Calculated properties

At the GW (G0W0 from PBEsol) level, AlYO3 [R-3c] shows a calculated electronic band gap of 7.24 eV. According to DFT-PBE, LaYO3 [P-3m1] (+3.38% shear strain between [11-20] and [1-100]) has a calculated electronic band gap of 3.56 eV. At the HSE06@PBE level, NbLi2OF5 [P3_1] shows a calculated electronic band gap of 6.36 eV. At the optB88-vdW level, AlB2-type VB2 [P6/mmm] shows a calculated electronic band gap of 0.00 eV. Measurements on VB2 (P6/mmm) find a band gap of 0 eV (a metal, no gap).